Simulation summary

1. C4Br2F6Te [C2/c], at 1.5 GPa: CAM-B3LYP+SOC computed band gap 6.2 eV
2. Rb₂ZrBr₆ [Fm3̄m, No. 225]: HSE06 energy of formation -1.8 eV/atom
3. YLu₂Sc₃Pd₆ [Immm, No. 71], uniaxial strain ∥ [001]: -1%: HSE06 volume 19 Å³/atom
4. FeB-type manganese monoboride [Pnma, No. 62]: r2SCAN volume 8 Å³/atom; vs experiment: volume = 8.58 Å³/atom (diffraction)
5. La₂Co₂Ge [R3̄m, No. 166]: HSE06 volume 26 Å³/atom
6. Mg₂Cd₃S₅ [I4̄m2, No. 119]: HSE06 bulk modulus 59 GPa
7. CrIn [Fd3̄m, No. 227]: HSE06 density of states within about 0.2 eV of the Fermi level 0.341 states/eV per atom, largest spin moment on one atom 4.250 μB
8. TaNbAs2 [Imm2], -2.4% biaxial strain in the (001) plane: HSE06 volume 17 Å³/atom
9. Mn₅V₃ [Cmmm, No. 65]: PBEsol (remark: doubtful) density of states within about 0.2 eV of the Fermi level 0.929 states/eV per atom
10. MgScAl6 [P4/mmm], +1% biaxial strain in the (001) plane: revTPSS (remark: doubtful) energy relative to the unstrained cell 1.805 meV/atom
11. americium(III) chloride (AmCl₃) [P6₃/m, No. 176]: MS0 (remark: doubtful) density of states within about 0.2 eV of the Fermi level 1.719 states/eV per atom, spin polarisation near the Fermi level 100 %
12. Ti2VAu [P4/mmm]: PBEsol+SOC (remark: doubtful: it includes the strain energy of another functional's geometry) energy of formation -0.3 eV/atom
13. calcium hexafluoroplumbate (CaPbF₆) [R3̄, No. 148]: HSE06 mean electron mass 0.66 m_e
14. Al4ZrGeSe10 [Amm2]: HSE06 (remark: doubtful: it includes the strain energy of another functional's geometry) energy of formation -0.7 eV/atom
15. GaAlSb₂ [P3m1, No. 156]: PBEsol volume 29 Å³/atom
16. SnHg₂Be₃Se₆ [C2, No. 5]: PBEsol computed smallest direct gap 0.799 eV
17. BaSrPt₂Ge₆ [Amm2, No. 38]: r2SCAN density 8.250 g/cm³, mean distance to the nearest neighbour 2.691 Å, lattice constant a 6.455 Å, lattice constant b 6.453 Å, lattice constant c 10.16 Å, mean distance from the Ge site to its first shell of neighbours 2.525 Å
18. Zr₆PtSe₂ [P6̄2m, No. 189]: PBEsol computed band gap 0.0 eV
19. orthorhombic silicon diselenide [Ibam, No. 72]: rev-vdW-DF2 (remark: without LO-TO splitting) top optical phonon 484 cm-1; vs experiment: highest zone-centre phonon = 515 cm⁻¹ (bulk chain structure of edge-sharing tetrahedra, Raman)
20. Li₂CdSi [Fm3̄m, No. 225]: rVV10 volume 16 Å³/atom
21. Be₃Zn₃S₄Te₂ [P3m1, No. 156]: PET-OMat-S (machine-learned potential) energy of formation -0.7 eV/atom
22. KNaMnH₆ [F4̄3m, No. 216]: PBEsol (remark: doubtful) hole mass (harmonic mean over directions) 1.430 m_e
23. Ba₂EuSb₂ [P3̄m1, No. 164]: PET-OMat-S (machine-learned potential) elastic constant C44 15.76 GPa, Poisson's ratio (Hill average) 0.313, longitudinal speed of sound in a polycrystal 2.816 km/s, transverse speed of sound in a polycrystal 1.468 km/s, elastic Debye temperature 140.0 K
24. manganese diiodide (MnI₂) [C2/m, No. 12], same cell size and shape as MnAt₂: r2SCAN+rVV10 net moment 0.0 μB/atom
25. Mo₄Au₃O₁₂ [Im3̄, No. 204], +2% equibiaxial strain in (001): PBEsol volume 12 Å³/atom
26. Cu2Zn2F7 [C2/m]: PBEsol largest spin moment on one atom 0.411 μB
27. Ti5Rh [C2/m]: PBEsol volume 16 Å³/atom
28. VBSe [R3̄m, No. 166], same cell size and shape as NbBSe: rVV10 computed band gap 0.0 eV
29. D022 NbPd₃ [I4/mmm, No. 139], pressure: 4 GPa: WC density of states within about 0.2 eV of the Fermi level 0.472 states/eV per atom, mean Fermi velocity 4.556 10⁵ m/s
30. Sc₂LiCu₂ [I4/mmm, No. 139]: r2SCAN density 4.246 g/cm³, mean distance to the nearest neighbour 2.750 Å, lattice constant a 3.285 Å, lattice constant c 16.23 Å, mean distance from the Li site to its 14 nearest neighbours 3.181 Å
31. Ca3YPt4 [I4/mmm], +1.5% uniaxial strain along [001]: PBEsol density of states within about 0.2 eV of the Fermi level 0.313 states/eV per atom, energy relative to the unstrained cell 1.270 meV/atom, uniaxial stress, positive in tension 1.306 GPa
32. PbFeC₂O₆ [R3̄m, No. 166]: r2SCAN largest spin moment on one atom 3.663 μB